Co3NiSi8 (space group Cmmm), +1.5% uniaxial strain along [100]; DFT-PBE; density of states N(E) averaged over approximately E$_F$ ± 0.4 eV 0.274 states/eV per atom; ΔE vs. the undeformed cell 1.843 meV/atom; σ (uniaxial, tension positive) 3.034 GPa
BiO$_6$Pb$_2$V (space group P4/mmm); DFT-PBEsol (remark: not the ground state); volume 14 Å3/atom; vs experiment: BiO6Pb2V (Pc): volume 16.36 Å³/atom (diffraction)
CdFeS$_2$Sb$_2$ (space group Pm); DFT-PBEsol; volume 20 Å3/atom
cobalt monogermanide (space group Pm$\bar{3}$m); PET-OMat-S (machine-learned potential); volume 13 Å3/atom